Simulation summary

Compound	Symmetry	Case	Functional	Remark	Result	expt.
HfTi2O6	C2	-	HSE06	-	calculated smallest direct gap 5.598 eV	-
WCoGe	P-62m	on the lattice of WPdGe	PBE	-	mean distance to the nearest neighbour 2.533 Å; mean distance from the Co site to its 12 nearest neighbours 2.785 Å	-
Ge1 Na4 O3	Cc, #9	-	r²SCAN	-	density 2.930 g/cm³; mean distance to the nearest neighbour 2.066 Å; lattice constant a 5.617 Å; lattice constant b 16.03 Å; lattice constant c 5.713 Å; β of the conventional cell 110.5 °	-
ε-tantalum nitride	P-62m, #189	+3% biaxial strain in the (0001) plane	PET-OMAD-S (machine-learned potential)	-	volume 12 Å³/atom	unstrained TaN (P-62m): volume 11.34 Å³/atom (diffraction)
CuFCl	F-43m	-	r²SCAN	-	density of states within about 0.2 eV of the Fermi level 1.361 states/eV per atom; mean Fermi velocity 0.843 10⁵ m/s; spin polarisation near the Fermi level -99.99 %; largest spin moment on one atom 0.585 μB	-
Ba3HfSn2O9	Cmmm	-	PBEsol	-	electron effective mass 0.28 m_e	-
arsenic telluride (As2Te3)	-	two-dimensional (2D) nanosheet	PBE0@PBE	-	calculated band gap 1.5 eV	-
Be3La2Sb4	P-6m2	-	PET-MAD-S 1.6 (machine-learned potential)	-	shear modulus (Hill average) 20.85 GPa; Young's modulus (Hill average) 54.65 GPa; elastic constant C11 88.54 GPa; elastic constant C12 46.02 GPa; elastic constant C13 21.44 GPa; elastic constant C33 82.60 GPa	-
Nb1 O8 Ti2 W1	Imm2, #44	-	revPBE	-	density of states within about 0.4 eV of the Fermi level 0.596 states/eV per atom	-
Al4Ge	R-3m	-	LDA	-	calculated smallest direct gap 0.641 eV	-
bismuth chloride (BiCl3)	-	two-dimensional (2D) nanosheet, +1.6% uniaxial strain in its plane, at right angles to a shortest lattice vector, other dimensions held	PBE	-	ionization potential 7.8 eV	-
La1 Lu2 O6 Y1	P4/mmm, #123	-	PBE	doubtful: it includes the strain energy of another functional's geometry	formation energy -3.1 eV/atom	-
ferric oxide (Fe2O3)	R-3c, #167	+0.5% biaxial strain in the (10-10) plane	PBEsol	-	lattice constant c 13.28 Å; density 6.260 g/cm³; mean distance to the nearest neighbour 1.869 Å; shortest distance from O to its first shell of neighbours 1.867 Å; longest distance from O to its first shell of neighbours 1.950 Å; strain normal to the (10-10) plane -0.919 %	unstrained Fe2O3 (α, R-3c): density 5.24 g/cm³ (mineral)
C2 Hg1 Pb1 Ti4	P-6m2, #187	-1% biaxial strain in the (11-20) plane	MACE-MPA-0 (machine-learned potential)	-	volume 15 Å³/atom	-
Ba2 Er1 Ni3 O8	P4/mmm, #123	-	PBE+U	-	formation energy -2.1 eV/atom	-
C1 Si5	P3m1, #156	-	PBEsol	-	density of states within about 0.2 eV of the Fermi level 0.133 states/eV per atom; shear modulus (Hill average) 56.91 GPa; Young's modulus (Hill average) 144.0 GPa; elastic constant C11 157.4 GPa; elastic constant C12 53.58 GPa; elastic constant C13 65.48 GPa	-
molybdenum phosphide (MoP)	P-6m2, #187	-2% biaxial strain in the (10-10) plane	PBE	-	lowest optical phonon at the zone centre (negative if imaginary) 410.1 cm⁻¹	-
Ba2 Bi1 O6 Sb1	Fm-3m, #225	-	PBE	-	calculated smallest direct gap 2.716 eV	-
Ag1 Cs1 O1	I4/mmm, #139	+2% biaxial strain in the (001) plane, other dimensions held	PBE	without LO-TO splitting	highest zone-center phonon 452 cm-1	-
O6 Re1 W1	-	two-dimensional (2D) nanosheet	r²SCAN	doubtful	work function 5.6 eV	-
Ge1 Si5 W3	Fmm2, #42	+1.5% biaxial strain in the (001) plane	PBEsol	-	longest distance from Ge to its first shell of neighbours 2.689 Å; strain normal to the (001) plane -0.533 %	-
Al3 B1 N6 Sc2	P3m1, #156	-	r²SCAN	-	electron effective mass 0.69 m_e	-
CuAu-ordered GaInSb2	P-4m2, #115	-	AM05	-	lowest optical phonon at the zone centre (negative if imaginary) 44.67 cm⁻¹	-
S1 Se5 Ti1 Zr2	Cm, #8	at 1 GPa	PBE+D3(BJ)	-	volume 22 Å³/atom	-